[LDA] ZnCd2In3P3Se3 (space group Cm) (remark: doubtful: it includes the strain energy of another functional's geometry): alloy formation enthalpy from the R3m parent compounds CdInPSe and ZnInPSe = -2.124 meV/atom
[r2SCAN+D3(BJ)] In3GaTe2S2 (space group Pm): Ga–neighbour distance averaged over the 4 closest atoms = 2.484 Å, In–neighbour distance averaged over the 4 closest atoms = 2.721 Å
[HSE06] tetragonal Zr₅Mo (101) surface (space group #123), 6.4 Å thick layer: D(E) averaged from about 0.2 eV below to about 0.2 eV above EF = 0.805 states/eV per atom
[HSE06+D3] trigonal La₂H₂Cl₃I (space group #156), S_Cl (site 2 of 3), 1-in-12 replacement: a-axis lattice constant = 4.090 Å, cell parameter along the c axis = 13.80 Å, average distance from the dopant site to its 6 nearest neighbors = 2.917 Å, relative change in volume per atom = 0.056 %
[LDA] RuGeSi (space group P4/nmm), (001) surface, 5.4 Å film: calculated band-gap energy = 0.00 eV
[HSE06] rhombohedral La₂BiTe (112̄0) surface (space group #166), 9.2 Å thick layer: work function φ = 3.09 eV
[r²SCAN] tetragonal Sr₂Pt₃AuGe₄ (space group #115), Ag_Au, 1-in-4 replacement: D(E) averaged from about 0.4 eV below to about 0.4 eV above EF = 0.418 states/eV per atom
[r²SCAN] In4Ga3AlP8 (space group Pm), neutral P vacancy (site 4 of 8), 32-atom cell: mean outward NN displacement Δr around the defect = -0.090 Å, max. displacement of host atoms = 0.510 Å
[rMS-RPBEl] trigonal Ba₃ScTi₂O₉ (space group #164): D(E) averaged from about 0.4 eV below to about 0.4 eV above EF = 0.554 states/eV per atom, largest on-site spin moment = 0.000 Bohr magnetons
[r²SCAN] titanite-type CaGe2O5 (space group C2/c), C substituting for Ge (6-fold site), 1 in 8 (remark: doubtful): energy of substitution = 4.70 eV
[r2SCAN+D3(BJ)] Y3PdZn3Si2 (space group P31m): D(E) averaged from about 0.4 eV below to about 0.4 eV above EF = 0.392 states/eV per atom
[MACE-MPA-0 (machine-learned potential)] SrAuZnGa2 (space group I-4m2), neutral Ga vacancy, 25-atom cell, from the pure elements: defect formation energy = 0.97 eV
[HSE06] CdHg2Te3 (space group Cmc21): electron band mass = 0.04 m₀
[rVV10] MnTe2 (space group P-3m1) (remark: without LO-TO splitting): highest optical phonon frequency at Γ = 216 1/cm; vs experiment: MnTe2 (Pa-3): highest zone-centre phonon = 183 cm⁻¹ (single crystal, polarised Raman scattering)
[r²SCAN] tetragonal calcium squarate (space group #141), neutral V_O, 36-atom cell, chemical potentials of the pure elements: defect formation energy = 4.50 eV
[r2SCAN+D3(BJ)+SOC] monoclinic Hf₃ZrPd₄Ge₄ (space group #6): volume = 16.6 Å³/atom
[r²SCAN] hexagonal Pd₂AuZn₆ (space group #189), neutral Pd_Zn (12-fold site), 27-site supercell: D(E) averaged from about 0.4 eV below to about 0.4 eV above EF = 0.310 states/eV per atom
[r2SCAN+rVV10] cubic LaCrF₆ (space group #225), neutral Cr_La, 32-atom cell, chemical potentials of the pure elements: defect formation energy = 8.06 eV
[PET-OMAD-S (machine-learned potential)] Zn5SSe4 (space group I-4), I substituting for Se, 1 in 16: energy of substitution = 0.81 eV
[r²SCAN] orthorhombic NbVO₅ (space group #62), Ta_V, 1-in-4 replacement: energy of substitution = -1.18 eV
[r2SCAN+D3(BJ)] monoclinic WMoS₃Te (space group #8), 2D sheet, 2L: mean nearest-neighbor separation = 2.452 Å, z_max − z_min of the atomic positions = 10.10 Å, average spacing between neighboring layers = 6.610 Å
[N12-SX] NaCl-type radium oxide (110) surface, 16.0 Å thick layer (remark: doubtful: it includes the strain energy of another functional's geometry): surface formation energy = 0.60 J/m^2
[r2SCAN+rVV10] hexagonal RbLiCrO₄ (space group #173), Zn_Li, 1-in-6 replacement: energy of substitution = 2.13 eV
[HSE06+D3(BJ)] trigonal Pt₅S₄Se₅Te (space group #156), neutral S_Se (site 4 of 5), 45-site supercell: calculated largest spacing between adjacent energy levels near the Fermi level = 0.239 eV, calculated E_LUMO − E_HOMO = 0.239 eV